DFT results

With BEEF-vdW, we obtain for 2H-MoSe2 (P63/mmc) a lattice constant a of 3.334 Å and a lattice parameter c of 14.021 Å. In the lab, it shows a = 3.291, c = 12.937 Å (powder XRD).

With PBE+U, we obtain for pyrite-type manganese diselenide a theoretical energy gap of 0.99 eV.

With optB88-vdW, we obtain for CsCl-type caesium auride (Pm-3m) a theoretical direct band gap of 1.69 eV.

Calculations on YCo3B2 (P6/mmm) with vdW-DF-cx yield a m_spin(Co) of 0.00 Bohr magnetons.

Calculations on PrLuSe3 (Cmcm) with SCAN yield a V/N of 26.2 Å3/atom. In experiments on PrLuSe3 (Cmcm), the volume is 25.67 Å³/atom (193 K, diffraction).

With BEEF-vdW, we obtain for cubic GaV4Se8 a formation enthalpy of -0.72 eV/atom.

Calculations on BaLa2In2S7 (Pbam) with revPBE yield a formation enthalpy of -1.49 eV/atom.

With revPBE+D3, we obtain for CdI2-type TiCl2 (P-3m1) a formation enthalpy of -1.51 eV/atom. When it is measured, the formation enthalpy is -513.8 kJ/mol (298 K).

With PBE0, we obtain for alpha-diarsenic tritelluride a lattice constant a of 15.030 Å, a b-axis length of 3.994 Å, a lattice parameter c of 10.173 Å and an angle β between lattice vectors a and c of 93.89 degrees. Experiment gives it a = 14.4 Å (300 K, on the paper's own axes).

Calculations on dicalcium magnesium disilicate (P-421m) with r2SCAN+rVV10 yield a static relative permittivity of 10.1. In experiments on it, the static permittivity is 8 (along c, 295 K, capacitance).

With OFR2, we obtain for bismuthinite (bismuth sulphide) a V/N of 24.8 Å3/atom. In experiments on it, the volume is 24.91 Å³/atom (diffraction).

Calculations on wurtzite cadmium monosulfide (P63mc) (structure from r2SCAN with the rVV10 vdW correction) with DFT-r2SCAN (remark: of the electrons alone, at long wavelengths) yield a refractive index (RI) of 2.32 and a linear birefringence of 0.0143. Experiment gives it a refractive index of 2.5 (greenockite) and a size of the birefringence of 0.023 (hexagonal, at 589 nm).

Calculations on Ca2AlNbO6 (P21/c) with PBE0 yield an optical dielectric constant of 3.97.

Calculations on α-manganous sulfide with HSE06+D3 (remark: D3 may have made this false) yield a theoretical energy gap of 2.75 eV.

Calculations on lawrencite (iron dichloride) (R-3m) with r2SCANh yield a m_spin(Fe) of 3.60 Bohr magnetons. In the lab, FeCl2 (R-3m) shows an ordered moment of 4.4 μB (hexagonal, for Fe, neutron diffraction).

With r2SCAN0, we obtain for otavite (cadmium(II) carbonate) a lattice constant a of 4.910 Å and a lattice parameter c of 16.274 Å. As measured, it has a = 4.92, c = 16.295 Å (powder XRD).